Relaxed structures from a DFT study of interstitial O in AlF3 (R-3c)

They can include metastable forms and reference structures, such as a clean host or a free molecule. Learned potentials proposed many of the starting structures, and made any amorphous part.

A periodic cell (Al16F48O, charge -2), relaxed in r2SCAN with forces of up to 0.13 eV/Å left:
65
Lattice="-4.884 -8.4593 0 -9.768 0 0 -4.884 -2.8198 -8.323" pbc="T T T"
Al -17.012 -7.021 -8.311
Al -12.143 -7.026 -8.293
Al -9.707 -2.863 -8.316
Al -14.614 -2.825 -8.291
F -6.381 -3.345 -7.57
F -8.714 -7.578 -7.466
F -14.173 -9.871 -7.339
F -16.004 -8.108 -7.262
F -13.599 -7.407 -7.297
F -11.763 -5.61 -7.261
F -13.64 -3.967 -7.332
F -8.719 -3.919 -7.289
F -11.155 -3.173 -7.338
F -11.164 -8.098 -7.233
F -7.036 -5.678 -7.203
F -9.499 -9.938 -7.138
Al -14.57 -8.518 -6.23
Al -9.681 -8.419 -6.203
Al -12.208 -4.13 -6.156
Al -7.255 -4.046 -6.13
F -9.923 -6.82 -5.44
F -5.778 -4.853 -5.35
F -6.234 -2.643 -5.396
F -13.072 -8.855 -5.291
F -15.552 -9.553 -5.184
F -8.204 -8.679 -5.234
F -13.1 -5.426 -5.175
F -10.681 -4.534 -5.195
F -8.374 -2.855 -5.174
O -12.685 -2.819 -5.2
F -14.919 -7.182 -5.111
F -8.152 -5.204 -5.041
F -10.655 -9.001 -4.87
Al -7.235 -1.566 -4.288
Al -14.553 -5.687 -4.176
Al -9.671 -5.592 -4.191
Al -12.203 -1.513 -4.242
F -11.114 -6.144 -3.253
F -6.87 -8.496 -3.137
F -8.7 -6.718 -3.129
F -6.25 -6.012 -3.139
F -4.471 -4.239 -3.149
F -11.154 -2.469 -3.054
F -8.689 -1.786 -3.142
F -3.864 -1.687 -3.068
F -11.919 -8.574 -2.984
F -13.594 -6.687 -3.031
F -9.366 -4.29 -3.001
F -6.329 -2.509 -3.016
Al -12.123 -7.089 -2.084
Al -7.262 -7.083 -2.105
Al -9.694 -2.782 -2.092
Al -4.827 -2.824 -2.1
F -10.013 -1.314 -1.152
F -10.669 -7.426 -1.086
F -5.825 -7.369 -1.054
F -12.364 -5.571 -1.145
F -3.383 -3.189 -1.087
F -8.274 -8.128 -1.044
F -7.656 -5.643 -1.041
F -5.807 -3.903 -0.999
F -8.251 -3.165 -1.048
F -5.242 -1.448 -1.02
F -13.146 -7.943 -0.866
F -10.669 -3.747 -0.918

A periodic cell (Al38F114O, charge -2), relaxed in r2SCAN:
153
Lattice="0 0 -12.4844 7.326 9.8692 4.1615 12.21 -1.4099 -4.1615" pbc="T T T"
F 12.483 -0.019 -15.513
Al 12.236 1.467 -14.518
F 10.745 -1.203 -13.728
F 11.903 3.064 -13.715
F 8.783 1.043 -13.556
F 6.312 0.369 -13.5
F 13.698 1.215 -13.534
F 11.242 0.872 -13.218
Al 9.786 -0.134 -12.585
Al 4.88 0.01 -12.455
Al 12.222 4.272 -12.48
Al 19.51 8.461 -12.458
F 17.97 7.989 -11.728
F 3.448 -0.365 -11.498
F 10.777 3.829 -11.497
F 15.64 3.857 -11.474
F 15.628 7.388 -11.464
F 8.328 -0.32 -11.391
F 5.299 1.424 -11.419
F 3.465 3.188 -11.431
F 8.319 3.187 -11.4
F 13.202 3.171 -11.445
F 5.892 3.888 -11.445
F 12.603 5.643 -11.395
F 17.405 5.66 -11.405
F 10.699 -1.082 -11.325
F 10.042 1.342 -11.329
Al 12.203 -1.394 -10.417
Al 4.88 2.835 -10.365
Al 9.768 2.795 -10.397
Al 14.649 2.788 -10.428
Al 12.214 7.072 -10.382
Al 17.08 7.248 -10.29
O 1.935 0.011 -9.357
F 6.339 2.499 -9.354
F 11.217 2.484 -9.36
F 14.261 4.221 -9.376
F 4.519 4.291 -9.367
F 9.407 4.255 -9.368
F 8.764 6.712 -9.375
F 13.639 6.703 -9.353
F 11.819 8.491 -9.379
F 6.909 0.006 -9.335
F 11.785 -0.019 -9.3
F 3.917 1.813 -9.301
F 8.757 1.803 -9.28
F 13.643 1.76 -9.337
F 6.331 6.044 -9.316
F 11.205 6.021 -9.326
F 16.101 5.983 -9.324
F 15.955 8.399 -9.274
Al 2.373 1.327 -8.393
Al 7.319 1.414 -8.303
Al 12.208 1.408 -8.316
Al 14.675 5.643 -8.331
Al 4.883 5.699 -8.282
Al 9.769 5.679 -8.29
F 8.338 0.348 -7.26
F 13.221 0.353 -7.256
F 5.897 1.076 -7.265
F 10.766 1.092 -7.28
F 2.825 2.787 -7.273
F 7.729 2.816 -7.252
F 12.622 2.815 -7.265
F 10.781 4.586 -7.258
F 15.663 4.553 -7.267
F 8.328 5.278 -7.283
F 13.224 5.276 -7.306
F 10.145 7.079 -7.258
F 8.272 8.737 -7.339
F 13.226 8.805 -7.265
F 3.448 0.371 -7.213
F 0.954 1.147 -7.216
F 5.894 4.596 -7.249
F 15.047 7.007 -7.211
Al 4.868 0.01 -6.238
Al 9.78 0.011 -6.229
Al 7.327 4.22 -6.222
Al 12.223 4.236 -6.237
Al 14.669 8.473 -6.239
Al 9.693 8.562 -6.161
F 6.297 7.865 -5.277
F 6.312 -0.326 -5.199
F 11.231 -0.294 -5.227
F 4.473 1.4 -5.162
F 9.361 1.42 -5.185
F 14.279 1.45 -5.229
F 6.323 3.12 -5.192
F 11.22 3.172 -5.177
F 3.882 3.875 -5.209
F 8.788 3.867 -5.208
F 13.674 3.907 -5.217
F 11.825 5.633 -5.191
F 16.689 5.647 -5.199
F 8.776 7.275 -5.193
F 13.67 7.411 -5.165
F 18.56 7.381 -5.163
F 11.233 8.087 -5.234
F 16.099 8.126 -5.183
F 6.938 5.527 -5.099
Al 4.889 2.817 -4.154
Al 14.667 2.833 -4.157
Al 7.351 7.029 -4.165
Al 12.206 7.073 -4.171
Al 17.112 7.06 -4.162
Al 9.782 2.823 -4.137
F 13.216 2.433 -3.212
F 2.836 -0.001 -3.092
F 7.732 0.025 -3.143
F 5.898 1.765 -3.087
F 10.772 1.775 -3.089
F 3.452 2.472 -3.127
F 8.332 2.495 -3.115
F 5.297 4.223 -3.106
F 10.184 4.249 -3.103
F 15.037 4.238 -3.095
F 8.333 5.983 -3.06
F 13.218 5.994 -3.115
F 5.909 6.695 -3.099
F 10.782 6.71 -3.122
F 15.669 6.715 -3.139
F 7.698 8.458 -3.123
F 12.624 8.463 -3.102
F 17.514 8.464 -3.105
Al 2.446 1.418 -2.058
Al 7.343 1.403 -2.061
Al 4.897 5.65 -2.078
Al 9.78 5.657 -2.062
Al 14.661 5.676 -2.075
F 16.102 5.333 -1.063
F 14.235 7.107 -1.082
F 1.44 0.42 -0.966
F 3.896 1.092 -1.046
F 6.939 2.824 -1.025
F 3.903 4.597 -1.006
F 8.784 4.584 -1
F 13.692 4.68 -0.957
F 6.33 5.293 -1.035
F 11.205 5.395 -0.996
F 9.354 7.074 -1.045
F 11.22 8.799 -1.004
F 16.082 8.826 -1.043
F 8.766 9.534 -1.047
Al 7.334 4.231 0.019
Al 9.771 8.47 -0.003
Al 14.658 8.469 0.006
F 5.885 7.379 1.043
F 8.339 8.1 1.005
F 13.209 8.118 1.026
F 7.73 5.646 1.054
F 10.774 7.403 1.06
Al 7.332 7.067 2.084
F 6.966 8.53 3.006

A periodic cell (Al16F48O, charge -2), relaxed in r2SCAN with forces of up to 0.27 eV/Å left:
65
Lattice="-4.884 -8.4593 0 -9.768 0 0 -4.884 -2.8198 -8.323" pbc="T T T"
F -13.72 -7.595 -7.429
F -8.73 -3.879 -7.36
F -11.245 -3.36 -7.379
F -9.368 -9.863 -7.292
F -11.248 -8.163 -7.317
F -8.832 -7.37 -7.288
F -6.943 -5.651 -7.289
F -13.696 -3.901 -7.266
F -16.186 -8.095 -7.221
F -11.967 -5.78 -7.173
F -6.288 -3.181 -7.242
F -14.603 -10.102 -6.891
Al -9.827 -8.465 -6.258
Al -12.226 -4.235 -6.26
Al -7.371 -4.23 -6.259
Al -14.723 -8.508 -6.236
F -14.974 -6.995 -5.304
F -12.558 -2.752 -5.274
F -10.822 -9.558 -5.224
F -13.233 -8.803 -5.228
F -8.412 -8.793 -5.201
F -10.247 -7.067 -5.211
F -8.398 -5.304 -5.222
F -10.79 -4.591 -5.226
F -5.966 -4.601 -5.171
F -7.788 -2.83 -5.203
F -13.272 -5.173 -5.121
F -15.716 -9.366 -5.019
Al -7.374 -1.414 -4.162
Al -7.39 -9.84 -4.125
Al -9.81 -5.657 -4.144
Al -4.921 -5.688 -4.098
F -3.985 -1.901 -3.272
F -11.822 -8.484 -3.156
F -6.328 -6.145 -3.166
F -11.283 -5.924 -3.2
F -6.944 -8.452 -3.125
F -13.605 -6.73 -3.109
F -8.81 -6.716 -3.12
F -9.4 -4.206 -3.134
F -11.274 -2.491 -3.087
F -6.409 -2.531 -3.128
F -8.832 -1.751 -3.141
F -4.586 -4.284 -3.028
Al -9.819 -2.819 -2.073
Al -4.955 -2.81 -2.052
Al -12.093 -7.065 -1.991
Al -7.525 -7.17 -1.873
F -8.478 -8.718 -1.516
F -7.665 -5.367 -1.39
F -5.902 -7.431 -1.062
F -3.466 -3.136 -1.059
F -13.257 -8.15 -1.048
O -10.707 -7.273 -1.034
F -12.747 -5.603 -1.047
F -10.806 -3.901 -1.022
F -8.393 -3.082 -1.004
F -5.463 -1.487 -1.045
F -10.253 -1.424 -1.031
F -5.879 -3.853 -0.923
Al -9.698 -8.32 -0.13
F -8.097 -7.133 -0.102
Al -7.386 -4.266 -0.044
Al -2.496 -4.246 -0.012
Al -0.013 -0.004 -0.013

A periodic cell (Al16F48O, charge -2), relaxed in HSE06 with forces of up to 0.20 eV/Å left:
65
Lattice="-4.884 -8.4593 0 -9.768 0 0 -4.884 -2.8198 -8.323" pbc="T T T"
Al -17.012 -7.021 -8.308
Al -12.141 -7.025 -8.291
Al -9.71 -2.863 -8.318
Al -14.61 -2.824 -8.291
F -6.372 -3.355 -7.57
F -8.707 -7.586 -7.464
F -14.189 -9.871 -7.338
F -15.997 -8.097 -7.26
F -13.588 -7.418 -7.293
F -11.773 -5.612 -7.259
F -13.634 -3.952 -7.329
F -8.712 -3.908 -7.295
F -11.15 -3.183 -7.34
F -11.156 -8.09 -7.235
F -7.048 -5.683 -7.204
F -9.506 -9.936 -7.139
Al -14.57 -8.516 -6.23
Al -9.681 -8.42 -6.203
Al -12.207 -4.128 -6.153
Al -7.257 -4.044 -6.128
F -9.912 -6.824 -5.437
F -6.246 -2.642 -5.394
F -13.079 -8.862 -5.289
F -5.788 -4.855 -5.341
F -15.558 -9.545 -5.189
F -8.212 -8.694 -5.236
F -13.11 -5.414 -5.175
F -10.682 -4.541 -5.193
F -8.356 -2.852 -5.178
O -12.666 -2.82 -5.2
F -14.912 -7.178 -5.116
F -8.158 -5.201 -5.042
F -10.665 -8.99 -4.875
Al -7.236 -1.566 -4.287
Al -14.555 -5.686 -4.178
Al -9.671 -5.594 -4.192
Al -12.203 -1.516 -4.244
F -11.113 -6.15 -3.256
F -6.881 -8.496 -3.134
F -8.692 -6.706 -3.126
F -6.243 -6.022 -3.139
F -4.482 -4.24 -3.149
F -11.147 -2.465 -3.057
F -8.682 -1.798 -3.135
F -3.862 -1.704 -3.071
F -11.932 -8.566 -2.985
F -13.59 -6.675 -3.033
F -9.379 -4.292 -3.002
F -6.325 -2.503 -3.015
Al -12.124 -7.087 -2.087
Al -7.259 -7.084 -2.106
Al -9.694 -2.784 -2.091
Al -4.829 -2.826 -2.1
F -9.997 -1.314 -1.15
F -10.677 -7.432 -1.085
F -5.827 -7.377 -1.054
F -12.353 -5.571 -1.142
F -3.39 -3.203 -1.087
F -8.28 -8.116 -1.046
F -7.639 -5.642 -1.042
F -5.813 -3.894 -0.999
F -8.256 -3.178 -1.047
F -5.233 -1.446 -1.022
F -13.15 -7.931 -0.867
F -10.675 -3.74 -0.917

A periodic cell (Al16F48O, charge -2), relaxed in HSE06:
65
Lattice="-4.884 -8.4593 0 -9.768 0 0 -4.884 -2.8198 -8.323" pbc="T T T"
Al -17.015 -7.02 -8.308
Al -12.138 -7.028 -8.291
Al -9.709 -2.859 -8.319
Al -14.609 -2.824 -8.294
F -6.366 -3.326 -7.548
F -8.706 -7.557 -7.436
F -14.191 -9.869 -7.339
F -15.995 -8.087 -7.254
F -13.584 -7.42 -7.291
F -11.774 -5.615 -7.261
F -13.63 -3.951 -7.329
F -8.704 -3.906 -7.302
F -11.148 -3.183 -7.343
F -11.149 -8.092 -7.239
F -7.034 -5.665 -7.228
F -9.486 -9.932 -7.149
Al -14.568 -8.519 -6.228
Al -9.68 -8.422 -6.203
Al -12.203 -4.128 -6.156
Al -7.267 -4.041 -6.126
F -9.933 -6.845 -5.4
F -5.787 -4.873 -5.357
F -6.257 -2.685 -5.355
F -13.073 -8.862 -5.291
F -15.56 -9.544 -5.189
F -8.213 -8.696 -5.231
F -13.108 -5.412 -5.178
F -10.682 -4.545 -5.2
O -12.657 -2.821 -5.201
F -8.393 -2.846 -5.183
F -14.9 -7.185 -5.11
F -8.164 -5.211 -5.062
F -10.662 -9.04 -4.9
Al -7.248 -1.573 -4.287
Al -14.557 -5.684 -4.183
Al -9.673 -5.588 -4.188
Al -12.199 -1.517 -4.244
F -11.113 -6.114 -3.227
F -4.493 -4.229 -3.164
F -6.886 -8.494 -3.133
F -8.693 -6.697 -3.123
F -6.246 -6.019 -3.141
F -11.142 -2.464 -3.06
F -8.675 -1.786 -3.123
F -3.857 -1.704 -3.073
F -11.918 -8.543 -3.015
F -13.589 -6.661 -3.033
F -9.359 -4.276 -3.018
F -6.328 -2.481 -2.999
Al -12.128 -7.083 -2.086
Al -7.256 -7.081 -2.106
Al -9.695 -2.786 -2.09
Al -4.83 -2.825 -2.1
F -10.68 -7.434 -1.088
F -5.822 -7.378 -1.059
F -12.381 -5.59 -1.111
F -3.388 -3.212 -1.098
F -10.014 -1.331 -1.133
F -8.28 -8.112 -1.046
F -7.637 -5.642 -1.04
F -5.811 -3.894 -1.001
F -8.262 -3.179 -1.041
F -5.223 -1.443 -1.022
F -13.151 -7.959 -0.886
F -10.68 -3.765 -0.937

A periodic cell (Al16F48O, charge -2), relaxed in DD-RSH-CAM with forces of up to 0.12 eV/Å left:
65
Lattice="-4.884 -8.4593 0 -9.768 0 0 -4.884 -2.8198 -8.323" pbc="T T T"
Al -17.017 -7.021 -8.301
Al -12.139 -7.03 -8.3
Al -14.597 -2.825 -8.293
F -6.271 -3.448 -7.516
F -8.636 -7.683 -7.432
F -11.081 -3.309 -7.353
F -14.335 -9.867 -7.33
F -11.078 -7.989 -7.258
F -13.521 -7.524 -7.302
F -11.88 -5.629 -7.267
F -13.554 -3.843 -7.333
F -8.628 -3.788 -7.315
F -15.937 -7.972 -7.243
F -7.167 -5.678 -7.212
F -9.597 -9.939 -7.148
Al -14.571 -8.5 -6.228
Al -9.687 -8.438 -6.207
Al -12.184 -4.138 -6.166
Al -7.262 -4.038 -6.117
F -9.809 -6.889 -5.379
F -13.142 -8.942 -5.294
F -5.884 -4.928 -5.316
F -6.239 -2.701 -5.339
F -15.613 -9.406 -5.167
F -8.301 -8.806 -5.206
F -13.187 -5.305 -5.197
F -10.728 -4.687 -5.225
O -12.514 -2.823 -5.198
F -8.346 -2.84 -5.198
F -14.786 -7.147 -5.126
F -10.77 -8.995 -4.963
F -8.23 -5.129 -5.049
Al -7.25 -1.585 -4.305
Al -14.565 -5.667 -4.184
Al -9.676 -5.609 -4.185
Al -12.185 -1.508 -4.23
F -11.054 -6.233 -3.244
F -4.61 -4.217 -3.173
F -6.995 -8.479 -3.128
F -8.634 -6.595 -3.103
F -6.18 -6.121 -3.132
F -8.615 -1.912 -3.12
F -3.792 -1.804 -3.069
F -12.047 -8.526 -3.037
F -13.524 -6.534 -3.038
F -9.515 -4.28 -3.021
F -6.256 -2.353 -3.01
F -11.083 -2.334 -3.042
Al -12.129 -7.081 -2.096
Al -7.255 -7.077 -2.098
Al -9.697 -2.786 -2.082
Al -4.827 -2.822 -2.102
F -10.743 -7.555 -1.099
F -12.219 -5.587 -1.115
F -3.454 -3.333 -1.094
F -9.869 -1.319 -1.133
F -8.331 -8.003 -1.035
F -5.885 -7.488 -1.047
F -7.523 -5.642 -1.041
F -5.878 -3.788 -1.018
F -8.323 -3.291 -1.046
F -5.085 -1.448 -1.02
F -13.213 -7.836 -0.894
F -10.746 -3.63 -0.917
Al -4.82 -0.036 0.001
